First-principles data

Q: What does DFT (PBE) give for Ga2PSb in P3m1 (in the Al2PSb lattice)?
A: The lowest zone-centre optic mode frequency (negative when imaginary) is 48.76 cm^-1.

Task: estimate the PET-OMAD-S (machine-learned potential) result for Ga3Li in Pm-3m (-0.8% (111) biaxial strain).
Answer: lowest zone-centre optic mode frequency (negative when imaginary) 90.74 cm^-1

Q: What does GFN1-xTB (tight binding) give for InGaN2 in P3m1 (+1.2% shear strain between [0001] and [1-100])?
A: The lowest zone-centre optic mode frequency (negative when imaginary) is 78.67 cm^-1.

Q: What does MACE-MPA-0 (machine-learned potential) give for HfWO5 in I4mm?
A: The lowest zone-centre optic mode frequency (negative when imaginary) is -131.0 cm^-1.

Q: What does DFT (PBEsol) give for N3NbTa2 in P-6?
A: The lowest zone-centre optic mode frequency (negative when imaginary) is 150.6 cm^-1.

Q: What does PET-OMat-S (machine-learned potential) give for CoFeLa2Si2 in P-4m2?
A: The lowest zone-centre optic mode frequency (negative when imaginary) is 97.75 cm^-1.

Task: estimate the MACE-MPA-0 (machine-learned potential) result for TiAu2 in I4/mmm (+0.8% biaxial strain in the (001) plane).
Answer: lowest zone-centre optic mode frequency (negative when imaginary) 111.1 cm^-1

Q: What does MACE-MPA-0 (machine-learned potential) give for Y2Sc2AlN5 in R3m?
A: The lowest zone-centre optic mode frequency (negative when imaginary) is 99.55 cm^-1.

Q: What does DFT (PBEsol) give for CdPbSeTe in R3m (+1.6% [0001] uniaxial strain)?
A: The lowest zone-centre optic mode frequency (negative when imaginary) is 56.60 cm^-1.

Q: What does PET-OMat-S (machine-learned potential) give for C8Si7Zr in P3m1?
A: The lowest zone-centre optic mode frequency (negative when imaginary) is 34.86 cm^-1.

Q: What does DFT (PBE) give for NbV in Cmmm (-2.4% (010) biaxial strain)?
A: The lowest zone-centre optic mode frequency (negative when imaginary) is 134.1 cm^-1.

Task: estimate the DFT (PBEsol) result for Cu2ZnGeTe4 in I-42m (+1.5% uniaxial strain along [001]).
Answer: lowest zone-centre optic mode frequency (negative when imaginary) 52.09 cm^-1

Q: What does DFT (PBEsol) give for H2TaNbO6 in R-3?
A: The lowest zone-centre optic mode frequency (negative when imaginary) is -1417 cm^-1, the average high-frequency dielectric constant is 7.292, the n∞ (orientational average) is 2.700 and the birefringence Δn (ne − no) is -0.018.

Q: What does DFT (PBE) give for alpha-NiS in P63/mmc (+1.2% (0001) biaxial strain)?
A: The lowest zone-centre optic mode frequency (negative when imaginary) is 69.00 cm^-1.

Task: estimate the DFT (PBEsol) result for cubic SrF2 in Fm-3m (-2.25% biaxial strain in the (001) plane).
Answer: lowest zone-centre optic mode frequency (negative when imaginary) 230.7 cm^-1, average high-frequency dielectric constant 2.303, n∞ (orientational average) 1.518 and birefringence Δn (ne − no) 0.015
Experiment gives SrF2 (Fm-3m) an electronic permittivity of 2.07 (on a single crystal). Experiment gives unstrained SrF2 (Fm-3m) a refractive index of 1.438 (at 538 nm).

Q: What does PET-OMat-S (machine-learned potential) give for GaInSb2 in P3m1?
A: The lowest zone-centre optic mode frequency (negative when imaginary) is 31.58 cm^-1.

Q: What does MACE-MPA-0 (machine-learned potential) give for O8SiTiZr2 in Pmm2?
A: The lowest zone-centre optic mode frequency (negative when imaginary) is -117.5 cm^-1.

Q: What does DFT (PBE) give for YAl2 in Fd-3m?
A: The lowest zone-centre optic mode frequency (negative when imaginary) is 157.9 cm^-1.

Q: What does DFT (PBE) give for O6SiSnZn2 in R3?
A: The lowest zone-centre optic mode frequency (negative when imaginary) is 90.05 cm^-1.

Task: estimate the MACE-MPA-0 (machine-learned potential) result for LuYO3 in P3m1.
Answer: lowest zone-centre optic mode frequency (negative when imaginary) 111.1 cm^-1

Q: What does Stillinger-Weber (force field) give for CdHgS2 in P3m1 (-2.4% biaxial strain in the (10-10) plane)?
A: The lowest zone-centre optic mode frequency (negative when imaginary) is 74.32 cm^-1.

Task: estimate the DFT (PBEsol) result for C2Cs2Pt in P-3m1 (+4.5% [0001] uniaxial strain, lateral dimensions fixed).
Answer: lowest zone-centre optic mode frequency (negative when imaginary) 27.19 cm^-1, average high-frequency dielectric constant 5.688 and n∞ (orientational average) 2.385

Q: What does MACE-MPA-0 (machine-learned potential) give for zinc-blende GaAs in F-43m (+2% uniaxial strain along [111])?
A: The lowest zone-centre optic mode frequency (negative when imaginary) is 240.8 cm^-1.

Task: estimate the SevenNet-0 (machine-learned potential) result for HfTaC in R3m.
Answer: lowest zone-centre optic mode frequency (negative when imaginary) 122.4 cm^-1

Q: What does DFT (PBE) give for CHf in P63mc ((0001) plane strained biaxially by -1.5%, remaining dimensions unchanged)?
A: The lowest zone-centre optic mode frequency (negative when imaginary) is 68.98 cm^-1.

Q: What does DFT (PBE) give for Sr2NI in R-3m (on the lattice of Ba2NI)?
A: The lowest zone-centre optic mode frequency (negative when imaginary) is 34.34 cm^-1.

Q: What does MACE-MPA-0 (machine-learned potential) give for LaRu3Si2 in P6/mmm (+3% [0001] uniaxial strain, lateral dimensions fixed)?
A: The lowest zone-centre optic mode frequency (negative when imaginary) is 53.88 cm^-1.

Q: What does DFT (PBEsol) give for MgZr in R-3m?
A: The lowest zone-centre optic mode frequency (negative when imaginary) is 110.6 cm^-1.

Q: What does DFT (r2SCAN) give for macedonite (O3PbTi) ((001) plane strained biaxially by +2%, remaining dimensions unchanged)?
A: The lowest zone-centre optic mode frequency (negative when imaginary) is 93.55 cm^-1, the average high-frequency dielectric constant is 5.775, the n∞ (orientational average) is 2.403 and the birefringence Δn (ne − no) is -0.067.
When unstrained O3PbTi (P4mm) is measured, the electronic permittivity is 7 (300 K). When unstrained O3PbTi (tetragonal, P4mm) is measured, the refractive index is 2.75 (at 589 nm).

Task: estimate the CHGNet 0.3.0 (machine-learned potential) result for C11b Ge2Mo.
Answer: lowest zone-centre optic mode frequency (negative when imaginary) -56.89 cm^-1

Task: estimate the DFT (PBEsol) result for osbornite (NTi) ((110) plane strained biaxially by +3%, remaining dimensions unchanged).
Answer: lowest zone-centre optic mode frequency (negative when imaginary) 442.1 cm^-1

Q: What does DFT (PBEsol) give for AlV in P-6m2 (in the TiAl lattice)?
A: The lowest zone-centre optic mode frequency (negative when imaginary) is 166.9 cm^-1.